Calculated properties

(1 1 0)-oriented chalcopyrite silver gallium diselenide surface, 8.4 Å thick layer / HSE06 / calculated E_g (direct) 2.378 eV [measured: bulk AgGaSe2 (I-42d): band gap = 1.83 eV]
monoclinic Na2Au2PbGe [Cm, monoclinic], neutral B interstitial defect, supercell size: 24 atoms, reference: pure elements / optB86b-vdW (remark: doubtful: it includes the strain energy of another functional's geometry) / E_f 1.95 eV